compound & symmetry & system & experiment & functional & remark & result \\
\hline
rutile tin dioxide & P4$_2$/mnm, no. 136 & 4.5 GPa & - & PBE & doubtful & lowest optical phonon at the zone centre (negative if imaginary) 93.92 cm⁻¹ \\
GeSi$_5$ & Pmma, no. 51 & -1.6% strain applied along the [010] axis & - & PBEsol & - & hole mass (harmonic mean over directions) 0.199 m_e; energy relative to the unstrained cell 2.605 meV/atom; uniaxial stress, positive in tension -2.533 GPa \\
HfRu$_2$IrO$_8$ & C2/m, no. 12 & +1.2% strain applied along the [100] axis & - & PBE & - & density of states within about 0.4 eV of the Fermi level 0.652 states/eV per atom; energy relative to the unstrained cell 0.535 meV/atom; uniaxial stress, positive in tension 1.351 GPa \\
Mo$_5$Ge$_3$ & I4/mcm, no. 140 & (001) biaxial strain, ε = +1.6% & - & PET-MAD-S 1.6 (machine-learned potential) & - & energy relative to the unstrained cell 9.686 meV/atom; mean in-plane stress, positive in tension 6.405 GPa \\
Hf$_2$TiSnO$_8$ & Immm, no. 71 & -0.75% strain applied along the [010] axis & - & SevenNet-l3i5 (machine-learned potential) & - & volume 12.1 Å³/atom \\
marcasite-type RuSb2 & Pnnm & -2.4% biaxial strain in the (001) plane & unstrained RuSb2 (Pnnm): volume = 21.05 Å³/atom (diffraction) & vdW-DF-C09 & - & volume 20.9 Å³/atom \\
Mn$_2$PtPd$_5$ & P4/mmm, no. 123 & (110) biaxial strain, ε = +1.6% & - & PBEsol & - & strain normal to the (110) plane -1.214 % \\
BaAg$_2$In & R$\bar{3}$m, no. 166 & - & - & PET-OMat-S (machine-learned potential) & - & lowest optical phonon at the zone centre (negative if imaginary) 18.00 cm⁻¹ \\
zinc-blende mercury selenide & F$\bar{4}$3m, no. 216 & (111) biaxial strain, ε = +2.4% & unstrained HgSe (F-43m): highest zone-centre phonon = 132 cm⁻¹ (far-infrared reflectivity) & PET-MAD-S 1.6 (machine-learned potential) & without LO-TO splitting & highest zone-center phonon 103 cm-1 \\
SnHfO3 & R-3 & -4.5% biaxial strain in the (0001) plane, other dimensions held & - & rev-vdW-DF2 & - & hole mass (harmonic mean over directions) 0.471 m_e; energy relative to the unstrained cell 51.40 meV/atom; mean in-plane stress, positive in tension -11.18 GPa \\
CdMnSeTe & Cm, no. 8 & +0.75% strain applied along the [100] axis & - & LDA & - & largest spin moment on one atom 4.178 μB \\
KBiSn$_2$O$_6$ & Amm2, no. 38 & uniaxially strained by +2% along [010], zero transverse strain & - & PBE & - & mean distance to the nearest neighbour 2.168 Å; shortest distance from K to its first shell of neighbours 2.957 Å; longest distance from K to its first shell of neighbours 3.608 Å \\
Y4Te2Se & R-3m & - & - & PBE & - & formation energy -1.25 eV/atom \\
W$_2$Mo$_2$Se$_5$Te$_3$ & P3m1, no. 156 & - & - & PBE+D3(BJ) & - & formation energy -0.42 eV/atom \\
Zn$_6$SSe$_3$Te$_2$ & P3m1, no. 156 & - & - & PBEsol & - & calculated smallest direct gap 0.371 eV \\
FeSi & P213 & on the lattice of RuSi & unstrained FeSi (P213): C44 = 139.2 GPa (single crystal, 6.5 K, ultrasonic pulse-echo), Debye temperature = 520 K & PBE & - & elastic constant C44 80.24 GPa; largest spin moment on one atom 1.195 μB; Poisson's ratio (Hill average) 0.134; longitudinal speed of sound in a polycrystal 5.250 km/s; transverse speed of sound in a polycrystal 3.413 km/s; elastic Debye temperature 470.7 K \\
GeBi2S2Te2 & - & sheet & - & PET-OMat-S (machine-learned potential) & - & lowest optical phonon at the zone centre (negative if imaginary) 26.93 cm⁻¹ \\
33R-silicon carbide & - & - & SiC (3C, F-43m): smallest direct gap = 6.0 eV (298 K) & HSE06 & - & calculated smallest direct gap 4.131 eV \\
lanthanum aluminate & I4/mcm, no. 140 & -1.5% strain applied along the [001] axis & - & PET-MAD-S 1.6 (machine-learned potential) & - & lowest optical phonon at the zone centre (negative if imaginary) -65.18 cm⁻¹ \\
Cs$_2$YAgCl$_6$ & Fm$\bar{3}$m, no. 225 & (001) biaxial strain, ε = -1% & - & PET-OMAD-S (machine-learned potential) & - & volume 29.2 Å³/atom \\
ordered Hf$_{0.25}$Ti$_{0.75}$O$_2$ & Cmmm, no. 65 & (010) biaxial strain, ε = -1.5% & - & GFN1-xTB (tight binding) & - & volume 9.4 Å³/atom \\
sodium perrhenate & I4$_1$/a, no. 88 & - & - & PBEsol & - & volume 13.9 Å³/atom \\
HfSnS$_2$Se$_2$ & - & ultrathin sheet, uniaxial strain ε$_{yy}$ = -2%, y in-plane and ⊥ shortest lattice vector & - & r2SCAN & - & lattice constant a 3.739 Å; lattice constant b 6.407 Å; mean distance to the nearest neighbour 2.578 Å; height between the outermost atoms 3.060 Å; shortest distance from S to its first shell of neighbours 2.517 Å; longest distance from S to its first shell of neighbours 2.685 Å \\
PtCoGeSi & Pm, no. 6 & (100) biaxial strain, ε = -1.5% & - & PBEsol & - & longest distance from Si to its first shell of neighbours 2.750 Å; strain normal to the (100) plane 1.493 % \\
LiRhO2 & R-3m & with the lattice vectors of LiCoO2 & - & PBE & - & calculated smallest direct gap 1.679 eV \\
K2WCl6 & Fm-3m & - & - & MACE-MPA-0 (machine-learned potential) & - & volume 28.8 Å³/atom \\
rock-salt SnP & Fm-3m & - & - & PET-OMAD-S (machine-learned potential) & - & shear modulus (Hill average) 43.33 GPa; Young's modulus (Hill average) 109.7 GPa; elastic constant C11 175.2 GPa; elastic constant C12 29.45 GPa; elastic constant C44 30.16 GPa; Poisson's ratio (Hill average) 0.266 \\
Ga$_2$AlAs$_3$ & Imm2, no. 44 & (001) biaxial strain, ε = -2% & - & GLLB-SC & - & electron effective mass 0.09 m_e \\
NaSb & P6$_3$/mmc, no. 194 & - & - & MS2 & doubtful & mean Fermi velocity 3.583 10⁵ m/s \\
cubic K$_2$Sn$_2$O$_3$ & - & (111) biaxial strain, ε = +1.6% & - & WC & - & calculated smallest direct gap 1.164 eV \\
Ga$_2$Al$_2$AsP$_3$ & Fmm2, no. 42 & - & - & PBEsol & - & formation energy -0.45 eV/atom \\
MgGeO2 & P4/nmm & - & - & LDA & doubtful: it includes the strain energy of another functional's geometry & formation energy -1.98 eV/atom \\